Computed values

Task: estimate the r2SCANh result for LaNbO$_{4}$ (#88).
Answer: calculated direct gap E$_{g}$,dir 5.565 eV
Experiment gives LaNbO4 (monoclinic fergusonite, C2/c) a band gap of 4.35 eV (powder, UV-vis diffuse reflectance).

Task: estimate the GW (G0W0@PBE) result for ScGaAl2N4 (Pm) (+1.6% biaxial strain in the (001) plane).
Answer: calculated direct gap E$_{g}$,dir 4.292 eV

Task: estimate the hybrid DFT (HSE06) result for AgLa$_{3}$S$_{7}$Si (#173).
Answer: calculated direct gap E$_{g}$,dir 2.983 eV

Task: estimate the DFT (PBEsol) result for ordered In$_{0.75}$Ga$_{0.25}$N (#6) (shear strain of +1.2% between the [010] and [100] directions) (remark: doubtful: the gap is so narrow that the bands may be crossed or inverted).
Answer: calculated direct gap E$_{g}$,dir 0.025 eV

Task: estimate the PBE+D3(BJ) result for ordered W$_{0.75}$Mo$_{0.25}$Se$_{2}$ (#25) (P = 3 GPa).
Answer: calculated direct gap E$_{g}$,dir 0.940 eV

Task: estimate the DFT (PBEsol) result for ordered In$_{0.5}$Ga$_{0.5}$P$_{0.25}$As$_{0.75}$ (#6) (remark: doubtful: the gap is so narrow that the bands may be crossed or inverted).
Answer: calculated direct gap E$_{g}$,dir 0.057 eV

Q: What does HSEsol give for rhombohedral S$_{2}$W?
A: The calculated direct gap E$_{g}$,dir is 2.481 eV.
In the lab, it shows a smallest direct gap of 2.06 eV (3R, 77 K, A exciton transition energy, exciton binding not added).

Q: What does B3LYP give for Ge$_{2}$Sc$_{2}$Te$_{5}$ (#164)?
A: The calculated direct gap E$_{g}$,dir is 1.613 eV.